Calculations on Al2Cu in I4/mmm (at 3 GPa) with SevenNet-l3i5 (machine-learned potential) (remark: without LO-TO splitting) yield a highest optical phonon frequency at Γ of 314 1/cm.
With PBE+U, we obtain for Eu$_{2}$Hg$_{6}$Al$_{3}$ in R-3c, No. 167 a formation energy per atom of -0.26 eV atom⁻¹.
Calculations on Al$_{2}$NP in P-4m2, No. 115 (on the lattice of Ga2NP) with DFT (LDA) yield a modulus of rigidity (Hill average) of 67.47 GPa, a VRH Young's modulus of 167.4 GPa, a C$_{11}$ of 216.5 GPa, a C$_{12}$ of 42.97 GPa and a C$_{13}$ of 78.99 GPa.
With DFT (PBE), we obtain for Tm$_{2}$Ni$_{3}$Al$_{9}$ in Cmcm, No. 63 a cell parameter a of 12.79 Å, a cell length b of 7.478 Å and a lattice parameter c of 9.220 Å.
Calculations on a sheet of cadmium dibromide (on the lattice of CdCl2) with DFT (PBEsol) yield a hole effective mass m$_{h}$* harmonically averaged over directions of 0.628 m0.
With DFT (PBE), we obtain for InGaSb$_{2}$ in P3m1, No. 156 (-2% uniaxial strain along [1-100]) a calculated band gap E$_{g}$ of 0.00 eV. As measured, unstrained Ga0.5In0.5Sb (alloy, F-43m) has a band gap of 0.43 eV.
Calculations on In$_{2}$NSb in P-4m2, No. 115 with DFT (PBE) (remark: doubtful) yield a N(E) within ~0.2 eV of E$_{F}$ of 0.421 states/eV per atom.
Calculations on siderite (FeCO3) in R-3c (+0.8% biaxial strain in the (0001) plane) with DFT (PBE) yield a N(E) within ~0.2 eV of E$_{F}$ of 0.897 states/eV per atom, a spin polarization near E$_{F}$ of -100 %, a largest local spin magnetic moment μ$_{spin}$ of 3.648 Bohr magnetons, a ΔE vs. the undeformed cell of 0.842 meV atom⁻¹ and an average in-plane stress (σ$_{xx}$ + σ$_{yy}$)/2 (tensile > 0) of 1.808 GPa. Experiment gives unstrained FeCO3 (calcite type, R-3c) an ordered moment of 5 μB (for Fe, neutron diffraction).
Calculations on MnNiO$_{2}$ in P4/mmm, No. 123 with DFT (PBE) yield a magnetic moment of 1.55 μB/atom.
Calculations on LiBiO$_{2}$ in P4mm, No. 99 with rev-vdW-DF2 (remark: doubtful: the cell is unstable against strain in DFT) yield a C$_{11}$ of 107.6 GPa, a C$_{12}$ of 123.8 GPa, a C$_{13}$ of 12.46 GPa, a C$_{33}$ of 43.79 GPa and a C$_{44}$ of 6.63 GPa.
Calculations on PbSb2O6-type SrSb2O6 in P-31m (-1.2% biaxial strain in the (0001) plane) with PET-OMat-S (machine-learned potential) yield a cell volume per atom of 14.9 Å³ per atom. In experiments on unstrained SrSb2O6 (P-31m), the volume is 14.35 Å³/atom (294 K, diffraction).
With DFT (PBEsol), we obtain for CdZnAsCl in R3m, No. 160 (at 0.5 GPa) a cell parameter a of 4.116 Å, a lattice parameter c of 20.40 Å, a crystallographic density D$_{x}$ of 4.796 g/cm3, a mean nearest-neighbor separation of 2.491 Å, a shortest As nearest-neighbour distance of 2.380 Å and a maximum first-shell bond length around arsenic of 2.521 Å.
With DFT (PBE), we obtain for HgPSe$_{2}$ in R-3m, No. 166 (at 1.5 GPa) a cell parameter a of 3.844 Å, a lattice parameter c of 20.44 Å, a crystallographic density D$_{x}$ of 7.416 g/cm3, a mean nearest-neighbor separation of 2.724 Å, a shortest P nearest-neighbour distance of 2.641 Å and a maximum first-shell bond length around phosphorus of 2.641 Å.
Calculations on Li$_{2}$TaNbO$_{6}$ in R3, No. 146 (+2.4% biaxial strain in the (0001) plane) with GW (G0W0@PBE) yield a calculated lowest direct band-gap energy E$_{dir}$ of 5.098 eV.
With LAK, we obtain for PdAgCuIn in P3m1 (remark: doubtful) a mean magnitude of the group velocity on the Fermi surface of 8.160 10⁵ m/s.
Calculations on scandium orthoaluminate in R3c, No. 161 with DFT (PBE) yield a calculated band gap E$_{g}$ of 4.67 eV.
With DFT (PBEsol), we obtain for tetraindium triselenide in Pnnm, No. 58 (+2.4% biaxial strain in the (001) plane) a maximum first-shell bond length around selenium of 3.129 Å and a lattice strain perpendicular to the (001) planes of -1.826 %.
With PBE+U, we obtain for La2Mn2O7 in Cmc21 a magnetic moment of 0.55 μB/atom.
Calculations on zinc blende ZnS with DFT (PBE) yield a cell volume per atom of 20.2 Å³ per atom. In the lab, it shows a volume of 20.51 Å³/atom (diffraction).
Calculations on PbSi$_{4}$C$_{5}$ in R3m, No. 160 (+2.4% biaxial strain in the (0001) plane, other dimensions held) with GFN1-xTB (tight binding) yield a calculated lowest direct band-gap energy E$_{dir}$ of 2.411 eV.
Calculations on Si$_{4}$GeC$_{2}$Sn in Pm, No. 6 (+4.5% biaxial strain in the (100) plane, other dimensions held) with optB88-vdW yield a N(E) within ~0.2 eV of E$_{F}$ of 0.164 states/eV per atom, a ΔE vs. the undeformed cell of 44.61 meV atom⁻¹ and an average in-plane stress (σ$_{xx}$ + σ$_{yy}$)/2 (tensile > 0) of 8.402 GPa.
Calculations on SrCaHf$_{2}$O$_{6}$ in Amm2, No. 38 with DFT (PBE) yield a cell volume per atom of 13.2 Å³ per atom.
With DFT (PBE), we obtain for AlW$_{7}$ in P2/m, No. 10 a N(E) within ~0.2 eV of E$_{F}$ of 0.491 states/eV per atom.
With PET-OMat-S (machine-learned potential), we obtain for SnSi$_{2}$ in Fm-3m, No. 225 a cell volume per atom of 23.9 Å³ per atom.
Calculations on BaSrRuPbO$_{6}$ in I-4, No. 82 with DFT (PBE) yield a cell volume per atom of 15.0 Å³ per atom.
With rVV10, we obtain for WReS$_{4}$ in P-6m2, No. 187 (at 1 GPa) a cell parameter a of 3.228 Å, a lattice parameter c of 12.11 Å, a crystallographic density D$_{x}$ of 7.572 g/cm3, a mean nearest-neighbor separation of 2.430 Å and a mean distance d$_{avg}$ of the 3 nearest atoms from the S site of 2.430 Å.
Calculations on V4CrN5 in I4/m with SevenNet-l3i5 (machine-learned potential) yield a C$_{44}$ of 22.98 GPa and a Voigt-Reuss-Hill Poisson ratio ν$_{VRH}$ of 0.395.
With MACE-MPA-0 (machine-learned potential), we obtain for In$_{2}$Ga$_{2}$SeTe$_{3}$ in Pmm2, No. 25 (at 1.5 GPa) a cell volume per atom of 26.6 Å³ per atom.
Calculations on GeSSe in P3m1, No. 156 with PET-MAD-S 1.6+D3(BJ) (machine-learned potential) yield a formation energy per atom of -0.26 eV atom⁻¹.
Calculations on Cu$_{2}$PbO$_{2}$ in C2/c, No. 15 (+2.25% shear strain between [001] and [010]) with DFT (PBEsol) (remark: doubtful) yield a hole effective mass m$_{h}$* harmonically averaged over directions of 1.346 m0.
Calculations on SnGeSe4 in P21/c with DFT (PBEsol) yield a cell parameter a of 6.768 Å, a cell length b of 6.649 Å, a lattice parameter c of 6.906 Å, a crystallographic density D$_{x}$ of 5.449 g/cm3, a mean nearest-neighbor separation of 2.563 Å and a β angle of the conventional unit cell of 95.95 °.
With DFT (PBEsol), we obtain for HfZr$_{3}$O$_{8}$ in Pmm2, No. 25 (-0.8% uniaxial strain along [010]) a maximum first-shell bond length around oxygen of 2.589 Å and a strain averaged over the two transverse directions of 0.277 %.